| compound | space group | theory | refractive index at λ = 589 nm from the Bethe–Salpeter equation | experiment |
|---|---|---|---|---|
| Mg4SnGeO8 | F-43m | HSE06+BSE | 1.861 | - |
| cubic spinel ZnGa2O4 | - | HSE06+BSE | 1.969 | refractive index = 1.91 (spectroscopic ellipsometry) |
| SrZnO2 | Cmcm | HSE06+BSE | 2.064 | - |
| KHI2 | I4/mcm | G0W0+BSE | 2.003 | - |
| Ba2PbZr3O9 | C2 | HSE06+BSE | 2.338 | - |
| Zr2N2O | I4/mmm | HSE06+BSE | 2.598 | - |
| Sb2Ge2O7 | C2/m | G0W0+BSE | 2.252 | - |
| ordered Hf0.25Zr0.75O2 | P422 | HSE06+BSE | 2.350 | - |
| SrZrSb2O8 | Cmmm | HSE06+BSE | 2.133 | - |
| tetragonal ZrO2 | - | HSE06+BSE | 2.245 | ZrO2 (tetragonal, P42/nmc): refractive index = 2.05 (film, visible region, approximate) |
| ordered Sc0.2Al0.8N | Imm2 | HSE06+BSE | 2.321 | Sc0.2Al0.8N (wurtzite, P63mc): refractive index = 2.124 (film, at 1550 nm, in the basal plane, prism coupling) |
| CaMg3F8 | Immm | HSE06+BSE | 1.451 | - |
| KNaSr2Br6 | R3 | HSE06+BSE | 1.851 | - |
| SrCa3Sn2O8 | Amm2 | HSE06+BSE | 2.025 | - |
| Lu2Ge2O7 | C2/m | HSE06+BSE | 1.914 | - |
| perovskite YGaO3 | Pnma | HSE06+BSE | 2.120 | - |